First-principles data

- ScAuSn (F-43m), at the lattice parameters of LuAuSn: PBE mean distance to the nearest neighbour 2.884 Å, mean distance from the Sc site to its 4 nearest neighbours 2.884 Å
- Pb2TiSnO6 (Amm2): PBE0 calculated smallest direct gap 3.939 eV
- HfZrSi2O8 (P2): PBE (remark: doubtful) hole mass (harmonic mean over directions) 2.165 m_e
- Nb2Se5 (I4/mmm): PBE density of states within about 0.2 eV of the Fermi level 0.545 states/eV per atom
- D023 zirconium trialuminide, at p = 5 GPa: PET-OMat-S (machine-learned potential) volume 16.7 Å³/atom; vs experiment: ZrAl3 (I4/mmm) at ambient pressure: volume = 17.28 Å³/atom (diffraction)
- CdZn2O3 (Cm): revPBE calculated smallest direct gap 0.315 eV
- GaScO3 (R3c), under uniaxial strain of -1.6% in the [11-20] direction: PBE mean transverse strain 0.571 %
- BiSe3 (P4/mmm), at the lattice parameters of AuSe3: LDA (remark: doubtful) mean Fermi velocity 11.71 10⁵ m/s
- Ga3AlPAs3 (Cm), (010) plane strained biaxially by +1.6%: GFN1-xTB (tight binding) volume 23.5 Å³/atom
- Sb2Se2Te, sheet, +1.5% biaxial strain in its plane: MACE-MPA-0 (machine-learned potential) (remark: without LO-TO splitting) top optical phonon 194 cm-1
- InBa2NbO6 (P4/mmm): PBE0 calculated band gap 2.07 eV
- CdGeBi2 (P-4m2): PBEsol energy of formation 0.15 eV/atom